| Crystal | Space group | Method | Remark | Magnetic moment [Bohr magnetons per atom] | observed |
|---|---|---|---|---|---|
| nickel manganese titanium oxide (NiMn2TiO6) | R3, #146 | r2SCAN+U | - | 0.0 | - |
| YSc2Ge6SbTe12 | C2/m, #12 | r²SCAN | - | 0.0 | - |
| Cu2AsO4 | I41/amd | r²SCAN | the magnetic order is undecided | 0.1 | - |
| HfZr2GeO8 | I-42m, #121 | HSE | - | 0.0 | - |
| CuHf2CS2 | P3m1, #156 | r²SCAN | - | 0.0 | - |
| Fe5SiB2 | I4/mcm, #140 | r²SCAN | - | 1.4 | net moment = 1.13 μB/atom (at 5 K, from the magnetisation in 5 T, on a polycrystal) |
| GeV2O5 | Cmcm, #63 | r²SCAN | - | 0.0 | - |
| benitoite-type BaTiGe3O9 | - | r²SCAN | - | 0.0 | - |
| lithium zirconium tantalum nitride (LiZr2TaN4) | P4/mmm, #123 | r²SCAN | - | 0.0 | - |
| CsZr8W60Bi8 | Cmmm | r2SCAN+rVV10 | - | 0.0 | - |
| intermetallic PaPdIn5 | P4/mmm, #123 | r²SCAN | - | 0.0 | - |
| SrZr5SbN3 | I-4m2, #119 | r²SCAN | - | 0.0 | - |
| BiSbO3 | Pnma, #62 | r2SCAN+D4 | - | 0.0 | - |
| lithium calcium palladium hydride (Li2Ca2Pd2H) | P-4m2, #115 | r²SCAN | - | 0.0 | - |
| AcW4Mo2N9 | Amm2 | r²SCAN | - | 0.0 | - |
| intermetallic MgNiIn2 | Cmcm, #63 | r²SCAN | - | 0.0 | - |